{"compound": "cubic Y3BiO", "space_group": "No. 221", "method": "AM05", "mean atomic volume [Å3/atom]": 21}
{"compound": "cubic LiTlC", "space_group": "No. 216", "method": "TM", "mean atomic volume [Å3/atom]": 14}
{"compound": "orthorhombic Cu2GeTe3", "space_group": "No. 44", "system": "under uniaxial strain of -0.75% in the [001] direction", "method": "HSE06 hybrid DFT", "mean atomic volume [Å3/atom]": 27}
{"compound": "cubic ZnTe", "measured": "volume = 28.08 Å³/atom (diffraction)", "method": "HSE06 hybrid DFT", "mean atomic volume [Å3/atom]": 29}
{"compound": "tetragonal RbNaSe", "space_group": "No. 129", "method": "SCAN", "mean atomic volume [Å3/atom]": 31}
{"compound": "tetragonal Cs2SnCl5I", "space_group": "No. 107", "method": "DFT (PBEsol)", "mean atomic volume [Å3/atom]": 33}
{"compound": "cubic VCu3", "space_group": "No. 221", "method": "DFT (PBEsol)", "mean atomic volume [Å3/atom]": 12}
{"compound": "orthorhombic Al6PAs4Sb", "space_group": "No. 25", "method": "DFT (PBEsol)", "mean atomic volume [Å3/atom]": 23}
{"compound": "cubic CaGeO3 perovskite", "measured": "CaGeO3 (Pnma): volume = 10.32 Å³/atom (diffraction)", "method": "DFT (PBEsol)", "mean atomic volume [Å3/atom]": 10}
{"compound": "monoclinic GaAlNAs", "space_group": "No. 9", "method": "HSE06 hybrid DFT", "mean atomic volume [Å3/atom]": 16}
{"compound": "tetragonal Cu2Co2PtMn", "space_group": "No. 123", "method": "DFT (PBEsol)", "mean atomic volume [Å3/atom]": 12}
{"compound": "tetragonal CaIrNiP2", "space_group": "No. 119", "method": "HSE06 hybrid DFT", "mean atomic volume [Å3/atom]": 15}